Calculated properties

Within PET-OMat-S (machine-learned potential), Sc4SeTe2 (space group R-3m) (-0.5% biaxial strain in the (11-20) plane) is found to have an atomic volume of 24.5 Å^3/atom.

intermetallic LiZrPdAl (space group P-43m) was studied in rMS-RPBEl, where its formation energy per atom equals -0.52 eV/atom.

HfAuZn4 (space group P6/mmm) was studied in MACE-MPA-0 (machine-learned potential), where its atomic volume equals 16.2 Å^3/atom.

intermetallic TiAg2Al (space group P4/mmm) was studied in DFT-PBEsol, where its frequency of the lowest Γ-point optical mode (negative values denote imaginary frequencies) equals 92.59 cm-1.

Within rVV10, intermetallic TiFe2Cd (space group P4/mmm) (remark: doubtful; without LO-TO splitting) is found to have a highest Γ-point phonon frequency of 265 cm-1.

magnesium metagermanate (space group Pbca) (-2.25% biaxial strain in the (001) plane) was studied in DFT-HSE06, where its lattice parameter a equals 5.233 Å, its b-axis lattice constant equals 18.44 Å, its c-axis lattice parameter equals 9.156 Å, its density equals 4.359 g/cm³, its mean nearest-neighbour (NN) spacing equals 1.781 Å and its shortest O nearest-neighbour distance equals 1.699 Å. As measured, MgGeO3 (Pbca) has a = 18.815, b = 8.957, c = 5.343 Å (298 K, X-ray powder diffraction, on the paper's own axes). As measured, unstrained MgGeO3 (ilmenite, R-3) has a density of 4.97 g/cm³.

intermetallic HfTa2Cu3Zn6 (space group Cmm2) was studied in DFT-PBEsol, where its computed band gap equals 0.00 eV.

intermetallic Co2In (space group P63/mmc) was studied in PET-OMat-S (machine-learned potential), where its VRH shear modulus G equals 23.10 GPa, its isotropic Young's modulus in the Voigt–Reuss–Hill (VRH) scheme equals 65.48 GPa, its elastic tensor component C11 equals 180.8 GPa, its elastic tensor component C12 equals 160.1 GPa, its elastic tensor component C13 equals 54.23 GPa and its elastic tensor component C33 equals 288.2 GPa.

Rb2CuPo2 (space group Ibam) was studied in N12, where its average DOS within approximately ±0.2 eV of the Fermi level equals 0.927 states/eV per atom.

Within PBEsol+D3, Te2Se (space group R3m) (+2.4% biaxial strain in the (0001) plane) is found to have a computed smallest direct gap of 0.691 eV.

Au3Ag4 (space group Immm) was studied in SevenNet-l3i5 (machine-learned potential) (remark: without LO-TO splitting), where its highest Γ-point phonon frequency equals 145 cm-1.

Within DFT-PBEsol, the iron zinc oxide FeZn3O4 (space group Amm2) (spins 120° spiral) is found to have a mean nearest-neighbour (NN) spacing of 1.952 Å.

Within DFT-PBEsol, intermetallic Ni2Au (space group P-3m1) (on the lattice of Rh2Au) (remark: doubtful) is found to have a total magnetic moment per atom of 0.45 μB per atom.

the lithium sulfide LiS8 (space group Cm) was studied in DFT-r2SCAN, where its density equals 2.202 g/cm³, its mean nearest-neighbour (NN) spacing equals 1.964 Å, its lattice parameter a equals 10.26 Å, its b-axis lattice constant equals 7.798 Å, its c-axis lattice parameter equals 6.203 Å and its lattice parameter β (conventional cell) equals 126.8 degrees.

the strontium magnesium oxide SrMgO4 (space group C2) was studied in DFT-HSE06, where its computed band gap equals 4.98 eV.

Within r2SCAN+D3(BJ), LiAsO2 (space group P4/nmm) (remark: doubtful) is found to have a harmonic mean of the directional hole effective masses of 0.423 mₑ.